Simulation summary

BaCaSbF (#129) was studied in hybrid DFT (HSE06), where its ΔEf equals -2.20 eV per atom.
Cs3Rb2CuSb2 (#166) was studied in DFT-PBEsol, where its softest optical mode frequency at q = 0 (negative if unstable) equals 32.47 1/cm, its orientationally averaged electronic relative permittivity εr,∞ equals 7.227 and its directionally averaged long-wavelength refractive index equals 2.688.
Within DFT-PBEsol, zincblende copper monobromide (under an applied pressure of 1.5 GPa) is found to have a bulk modulus B0 of 63 GPa. Measurements on CuBr (F-43m) find a bulk modulus of 36.6 GPa (powder, high-pressure neutron diffraction).
Within hybrid DFT (HSE06), GaAlSb2 (P3m1) (-1% uniaxial strain along [0001]) is found to have a lattice constant a of 4.348 Å, a cell length c of 7.075 Å, a ρ of 4.877 g/cm^3, a nearest-neighbor distance averaged over all atoms of 2.656 Å, a shortest Al–neighbor distance in the first coordination shell of 2.659 Å and a d_max from Al to its first coordination shell of 2.667 Å.
RbCrF6 (#148) (under biaxial strain of -3.6% in the (0001) plane) was studied in DFT-PBEsol (remark: without LO-TO splitting), where its highest-frequency Γ mode without LO–TO splitting equals 654 1/cm.
Zn3MoN4 (#121) was studied in hybrid DFT (HSE06), where its cell volume per atom equals 12.1 A^3/atom. In experiments on Zn3MoN4 (Pmn21), the volume is 12.33 Å³/atom (295 K, diffraction).
Within DFT (r2SCAN), Mn2OSe (Fdd2) is found to have an average electron effective mass of 0.36 m₀.
CdZn4SeTe4 (#160) (under biaxial strain of +2.4% in the (10-10) plane) was studied in DFT-PBEsol, where its strain energy equals 8.567 meV/atom and its half-trace of the in-plane stress tensor (compression negative) equals 2.002 GPa.